Formula  Symmetry  System  Theory  Remark  Result  expt.
Hf3SnO8  Pmm2  -  DFT (r2SCAN)  doubtful: it includes the strain energy of another functional's geometry  energy of formation -3.23 eV per atom  -
In2Hf2O7  C2/m  -  DFT (PBEsol)  -  volume 14.9 Å³ per atom  -
CaNb2O6  P42/mnm  -3.6% biaxial strain in the (001) plane, other dimensions held  DFT (PBEsol)  -  hole mass (harmonic mean over directions) 2.132 m_e; energy relative to the unstrained cell 43.64 meV/atom; mean in-plane stress, positive in tension -16.25 GPa  -
ordered InAs0.5P0.5  P-4m2  +1.2% biaxial strain in the (001) plane  GFN1-xTB (tight binding)  -  energy relative to the unstrained cell 1.452 meV/atom; mean in-plane stress, positive in tension 0.711 GPa  -
GaAl3Sb4  Amm2  -  DFT (r2SCAN)  -  shear modulus (Hill average) 33.01 GPa; Young's modulus (Hill average) 82.61 GPa; Poisson's ratio (Hill average) 0.251; Vickers hardness (empirical estimate) 4.984 GPa; longitudinal speed of sound in a polycrystal 4.698 km/s  -
WCrS2Se2  P3m1  +2.25% shear strain between [11-20] and [0001]  LAK  doubtful: the gap is so narrow that the bands may be crossed or inverted  computed band gap 0.11 eV  -
bcc tungsten  -  -  DFT (PBEsol)  -  density of states within about 0.2 eV of the Fermi level 0.450 states/eV per atom; mean Fermi velocity 8.213 10⁵ m/s; shear modulus (Hill average) 157.8 GPa; Young's modulus (Hill average) 407.6 GPa; elastic constant C11 548.6 GPa; elastic constant C12 215.8 GPa  shear modulus = 160.6 GPa (bcc), Young's modulus = 411 GPa (isotropic), C11 = 523 GPa (cubic, single crystal, 298 K, adiabatic), C12 = 203 GPa (cubic, single crystal, 298 K)
MnCuAl4  I422  -  DFT (PBE)  -  volume 15.4 Å³ per atom  -
Sr2LuIn  Fm-3m  -  DFT (PBE)  -  computed band gap 0.00 eV  -
ordered Ni2Ge0.5Si0.5  Pmmn  +1.6% uniaxial strain along [010]  MACE-MPA-0 (machine-learned potential)  -  energy relative to the unstrained cell 2.240 meV/atom; uniaxial stress, positive in tension 3.836 GPa  -
alpha-germanium telluride  -  -  HSE03  -  computed band gap 0.85 eV  optical gap = 0.5 eV
YSc2InN4  Pmm2  +2.4% biaxial strain in the (001) plane  DFT (PBE)  -  energy relative to the unstrained cell 16.23 meV/atom; mean in-plane stress, positive in tension 8.652 GPa  -
Fe4CoPt5  P4/mmm  -2.25% uniaxial strain along [100]  BLYP  -  net moment 1.47 μB per atom  -
Ba2ScTaO6  P4/mmm  -  DFT-LDA  without LO-TO splitting  top optical phonon 763 cm⁻¹  -
ilmenite-type lithium metaarsenate  R-3  -  r2SCAN+D4  -  volume 9.3 Å³ per atom  volume = 9.48 Å³/atom (diffraction)
HgSiCSe  -  two-dimensional structure, +3% biaxial strain in its plane  DFT (PBE)  without LO-TO splitting  top optical phonon 762 cm⁻¹  -
RuO2  P42/mnm  +2.4% biaxial strain in the (001) plane  PET-MAD-S 1.6 (machine-learned potential)  -  volume 10.7 Å³ per atom  unstrained RuO2 (P42/mnm): volume = 10.45 Å³/atom (diffraction)
beta-platinum dioxide  -  -  DFT (r2SCAN)  -  density 11.64 g/cm³; mean distance to the nearest neighbour 2.010 Å; lattice constant a 4.512 Å; lattice constant b 4.546 Å; lattice constant c 3.157 Å; shortest distance from Pt to another atom 2.010 Å  a = 4.484, b = 4.539, c = 3.136 Å (experimental value quoted from Range et al. 1987, on the paper's own axes); PtO2 (P-3m1): density = 10.2 g/cm³
ordered Cd0.5Zn0.5Se0.5Te0.5  P3m1  -3% uniaxial strain along [1-100]  PET-MAD-S 1.6 (machine-learned potential)  -  energy relative to the unstrained cell 4.508 meV/atom; uniaxial stress, positive in tension -1.622 GPa  -
IrP4  Immm  -  DFT-LDA  -  density of states within about 0.2 eV of the Fermi level 0.275 states/eV per atom  -
ordered CsCl0.5Br0.5  P4/mmm  -1.5% biaxial strain in the (001) plane  MACE-MPA-0 (machine-learned potential)  -  volume 38.7 Å³ per atom  -
AlTa5C6  P-3m1  -  PET-OMat-S (machine-learned potential)  -  elastic constant C44 161.1 GPa; Poisson's ratio (Hill average) 0.261; longitudinal speed of sound in a polycrystal 6.366 km/s; transverse speed of sound in a polycrystal 3.622 km/s; elastic Debye temperature 538.4 K  -
niobium dioxide (NbO2)  I41/amd  +1% uniaxial strain along [110], other dimensions held  DFT (PBEsol)  -  density of states within about 0.2 eV of the Fermi level 0.256 states/eV per atom; energy relative to the unstrained cell 1.403 meV/atom; uniaxial stress, positive in tension 4.305 GPa  -
sodium bismuth titanate (NaBiTi2O6)  P4/mmm  -  DFT (PBE)  doubtful: it includes the strain energy of another functional's geometry  energy of formation -2.34 eV per atom  -
delta-titanium nitride  -  -  DFT (PBE)  -  density of states within about 0.2 eV of the Fermi level 0.426 states/eV per atom; mean Fermi velocity 7.000 10⁵ m/s  -
Hf2ZrS3Se3  P3m1  +1.5% biaxial strain in the (0001) plane  r2SCANh  -  computed smallest direct gap 1.962 eV  -
tetragonal titanium hydride  -  -  LAK  -  volume 7.3 Å³ per atom  volume = 7.25 Å³/atom (diffraction)
PtReS3Se  P3m1  -  PET-OMat-S (machine-learned potential)  doubtful: it includes the strain energy of another functional's geometry  energy of formation -0.01 eV per atom  -
ScGe2TaO6  Fm-3m  at 1.5 GPa  MACE-MPA-0 (machine-learned potential)  -  volume 13.1 Å³ per atom  -
FeNi  P4/mmm  on the lattice of FePd  SCAN  -  net moment 1.93 μB per atom  unstrained FeNi (alloy, Fm-3m): saturation moment per atom = 1.64 μB (magnetic induction)
AlInSeTe2  -  sheet, on the lattice of SbInSeTe2  PW91  doubtful  density of states within about 0.2 eV of the Fermi level 0.258 states/eV per atom  -
alpha-Si3N4  P31c  -  DFT (PBE)  -  computed band gap 4.69 eV  optical gap = 5.6 eV (powder, diffuse reflectance edge)